Calculated properties

- Ti5Re3 [Pmm2]: r2SCAN+SOC near-Fermi-level density of states (DOS, window half-width ≈ 0.4 eV) 1.126 states/eV per atom
- alpha-CuAlBr<sub>4</sub>(101) slab [P-42c], 15.0 Å thick: HSE06 calculated energy gap 4.07 eV [measured: bulk CuAlBr4 (P-42c): optical gap = 4.39 eV (powder, diffuse reflectance onset)]
- monoclinic Y<sub>3</sub>Te<sub>2</sub>S<sub>2</sub>(001) slab [C2/m], 7.2 Å thick: HSE06 calculated energy gap 0.00 eV
- hexagonal TeAsCl [P6<sub>3</sub>mc], sheet, 1 ML: HSE06+BSE binding energy E<sub>b</sub> of the lowest-energy direct exciton 0.514 eV, photon energy of the first optically allowed exciton resonance 2.240 eV
- rhombohedral Cs<sub>5</sub>AuAs<sub>2</sub>(11-20) slab [R-3m], 12.3 Å thick: PBEsol electron affinity 1.58 eV
- InGaSeTe, Pb substituting for In in a sheet, 1 in 9: WC (remark: doubtful) total spin magnetic moment of the cell 0.454 μ_B, largest on-site spin moment 0.069 μ_B
- Ca2CdSb2 [Cmc21], (100) surface, 9.2 Å film: HSE06 calculated energy gap 1.11 eV
- tetragonal CaFe<sub>2</sub>Si<sub>2</sub>(101) slab [I4/mmm], 10.8 Å thick: HSE06 net magnetic moment μ 0.84 μB per atom